Computed values

r²SCAN run on AgSn3 intermetallic (Cmmm, no. 65) finished: volume per atom = 24.7 Å^3/atom
PBE+D3(BJ) run on Nb2O5 (niobium oxide) (Pmmn, no. 59) finished: volume per atom = 14.1 Å^3/atom; vs experiment: Nb2O5 (C2/c): volume = 11.91 Å³/atom (diffraction)
PBE+D3(BJ) run on WMo3S4Se4 (P3m1, no. 156), (0001) in-plane biaxial strain of -2.4% finished: volume per atom = 17.8 Å^3/atom
EAM (force field) run on NiFe intermetallic (Pm-3m, no. 221), at 7.5 GPa finished: volume per atom = 11.0 Å^3/atom; vs experiment: NiFe (P4/mmm) at ambient pressure: volume = 11.49 Å³/atom (diffraction)
GGA-PBE run on SrHfZn2 intermetallic (P4/mmm, no. 123), uniaxially strained by +2% along [001] finished: volume per atom = 22.7 Å^3/atom
PET-OMat-S (machine-learned potential) run on MnFeAs (manganese iron arsenide) (P4/nmm, no. 129), (001) in-plane biaxial strain of +0.5% finished: volume per atom = 13.7 Å^3/atom; vs experiment: unstrained MnFeAs (P4/nmm): volume = 14.00 Å³/atom (diffraction)
rev-vdW-DF2 run on WMoSe3Te (P3m1, no. 156) finished: volume per atom = 21.7 Å^3/atom
SevenNet-0 (machine-learned potential) run on RbNaHI (P4mm, no. 99) finished: volume per atom = 35.4 Å^3/atom
PET-MAD-S 1.6 (machine-learned potential) run on SbSe2 (C2/c, no. 15) (remark: doubtful: it relaxed to a cell whose proportions differ from the given one's by over 8%) finished: volume per atom = 28.7 Å^3/atom
revPBE run on PtNiSi (platinum nickel silicide) (F-43m, no. 216), at 15 GPa finished: volume per atom = 13.9 Å^3/atom
LDA run on Y2Pd2SiTe (R3m, no. 160) finished: volume per atom = 21.5 Å^3/atom
PET-OMat-S (machine-learned potential) run on Fe2Co2PdNi (Cm) finished: volume per atom = 12.0 Å^3/atom